Computed values

orthorhombic WIr3 [Pmmn, No. 59] / DFT-r2SCAN / V/N: 14.5 Å3/atom [lab value: WIr3 (P63/mmc): volume = 14.35 Å³/atom (diffraction)]
rhombohedral Rb7InBr4F4 [R3m, No. 160] / DFT-r2SCAN / elastic shear modulus: 9 GPa / E: 22 GPa
Li4Sn [I4/m] / DFT (LDA) / heat of formation: -0.40 eV/atom
triclinic Cs2HgBe11NiHf12Te12 [P1, No. 1] / r2SCAN+rVV10 / theoretical band gap: 0.00 eV
rhombohedral Ge11Si6 [R-3m, No. 166] / DFT-HSE06 / heat of formation: 0.05 eV/atom
hexagonal Zr5AgIn3 [P63/mcm, No. 193] / DFT-r2SCAN / B_0: 103 GPa
InAlSi2Se6 [P4/mbm] / r2SCAN+rVV10 / heat of formation: -0.60 eV/atom
hexagonal Zr4AsN3 [P63/mmc, No. 194] / DFT-r2SCAN / V/N: 13.9 Å3/atom
tetragonal Mg4NiRh6As6 [I-4m2, No. 119] / DFT-r2SCAN / magnetization M: 0.00 μ_B/atom
NiAl2O4 [P4122] / r2SCAN+U / elastic shear modulus: 121 GPa / E: 308 GPa
orthorhombic Sr2PbO4 [Pbam, No. 55] / DFT-PBEsol / magnetization M: 0.00 μ_B/atom
trigonal ZrSi2N4 [P-3m1, No. 164] / DFT-HSE06 / theoretical lowest direct bandgap: 2.33 eV / theoretical SOC-corrected band gap: 1.94 eV
monoclinic FePtP6 [C2/m, No. 12] / DFT-r2SCAN / theoretical band gap: 0.00 eV
rhombohedral Pd3S8 (10-11) [R-3, No. 148] / the study of adsorption in BEEF-vdW (on RPBE's structures) / BEEF-vdW ensemble spread of the O* binding energy: 0.05 eV / BEEF-vdW ensemble standard deviation of the OOH adsorption energy: 0.24 eV / BEEF-vdW ensemble spread of the difference between the O* and OOH* binding energies: 0.25 eV
orthorhombic MgGaI3 [Pnma, No. 62], neutral gallium-site vacancy (V_Ga) / DFT-r2SCAN / vacancy-induced change in total magnetic moment: 1 μB
tetragonal LaNiAsO [P4/nmm, No. 129] / DFT-r2SCAN / B_0: 95 GPa
CoNi7Si8 [P-1], (01-2) surface, no spin / DFT-r2SCAN / surface energy per unit area: 2.00 J m-2
orthorhombic Pt31SnS32 [Imm2, No. 44] / r2SCANh / heat of formation: -0.60 eV/atom
orthorhombic K5GdO4 [Pmmn, No. 59] / r2SCAN+rVV10 / V/N: 21.9 Å3/atom
orthorhombic Pd43Se6 [Cmm2, No. 35] / r2SCAN+rVV10, for its lowest face / γ_s: 0.40 J m-2 / work function: 4.80 eV
monoclinic LiAgGaAlO4 [Pc, No. 7] / DFT-HSE06 / heat of formation: -2.01 eV/atom
Y23Fe8SbO48 [P1], (100) surface / r2SCAN+U / surface energy per unit area: 1.05 J m-2
RaZrS3 [Pnma] / r2SCAN+rVV10 / magnetization M: 0.00 μ_B/atom
monoclinic Tl4Ti3S14 [C2/c, No. 15] / DD-RSH-CAM with spin-orbit coupling / theoretical band gap: 2.33 eV